SevenNet-0 (machine-learned potential) gives tetragonal In2AgAu9 (space group P4/mmm) a cell volume per atom of 18.7 Å^3/atom.

TM predicts that orthorhombic PtRhCr2 (space group Cmmm) (remark: not the ground state; doubtful) has a cell volume per atom of 12.8 Å^3/atom.

DFT (PBEsol) predicts that rhombohedral ordered PbS0.2Se0.4Te0.4 (space group R-3m) (R-3m site ordering, fraction of unlike pairs = 43%) has a cell volume per atom of 29.7 Å^3/atom.

r2SCAN meta-GGA gives rhombohedral Ti3HfC3Si (space group R3m) a cell volume per atom of 12.3 Å^3/atom.

BEEF-vdW gives C23H11F5Te2S2 (space group P-1) a cell volume per atom of 13.6 Å^3/atom.

r2SCAN+D3(BJ) predicts that tetragonal Al2GeSe (space group I-42d) has a cell volume per atom of 23.5 Å^3/atom.

r2SCAN+SOC predicts that orthorhombic Pb2In4AgLiSr2 (space group Amm2) has a cell volume per atom of 27.5 Å^3/atom.

r2SCAN meta-GGA predicts that tetragonal Al4NiCo5Ti2 (space group I4/mmm) (+0.5% strain applied along the [001] axis) has a cell volume per atom of 11.9 Å^3/atom.

r2SCAN meta-GGA predicts that orthorhombic BiIn2IrO8 (space group Cmmm) (biaxially strained by -1.6% in the (001) plane) has a cell volume per atom of 12.5 Å^3/atom.

DFT (PBEsol) gives triclinic Si4CSn2Ge (space group P1) (Cm site ordering, fraction of unlike pairs = 67%) a cell volume per atom of 20.5 Å^3/atom.

HSE06 hybrid DFT gives tetragonal Zn2Ir2VTiMg2 (space group P-4m2) a cell volume per atom of 14.7 Å^3/atom.

DFT (PBEsol) predicts that tetragonal Cu5Ta3 (space group P4/mmm) has a cell volume per atom of 13.8 Å^3/atom.

HSE06+D3 predicts that monoclinic C4H8N2O4 (space group C2/m) (8 GPa) has a cell volume per atom of 7.5 Å^3/atom. Experiment gives C4H8N2O4 (C2/m) at ambient pressure a volume of 9.35 Å³/atom (diffraction).

revTPSS predicts that Cr3Ni5 (space group Cmmm) (remark: doubtful) has a cell volume per atom of 10.9 Å^3/atom.

CAM-B3LYP gives hexagonal LiSe (space group P6_3/mmc) a cell volume per atom of 19.7 Å^3/atom.

PET-OMat-S (machine-learned potential) gives orthorhombic Pb8PtCo (space group C222) a cell volume per atom of 27.8 Å^3/atom.

DFT (PBEsol) predicts that Hf10Si6C (space group P-31m) has a cell volume per atom of 17.0 Å^3/atom.

DFT (PBEsol) predicts that ZnWO4 (space group P2/c) (+2% uniaxial strain along [001]) has a cell volume per atom of 11.0 Å^3/atom. Measurements on unstrained ZnWO4 (P2/c) find a volume of 11.03 Å³/atom (diffraction).

DFT (PBEsol) gives LaGe2BiO6 (space group R-3m) a cell volume per atom of 18.7 Å^3/atom.

r2SCAN+rVV10 predicts that tetragonal Ir2Ru4Nb3Hf3 (space group P4/mmm) has a cell volume per atom of 16.3 Å^3/atom.

DFT (PBEsol) predicts that trigonal In2Au2Fe (space group P-3m1) has a cell volume per atom of 19.5 Å^3/atom.

HSE06 hybrid DFT gives orthorhombic TaZrN2 (space group Pmma) a cell volume per atom of 11.1 Å^3/atom.

DFT (PBEsol) gives tetragonal InIr4Ca2Si3 (space group P-4m2) a cell volume per atom of 17.5 Å^3/atom.

BEEF-vdW gives tetragonal AuPd2Fe (space group P4/mmm) (parallel spin configuration) a cell volume per atom of 15.7 Å^3/atom.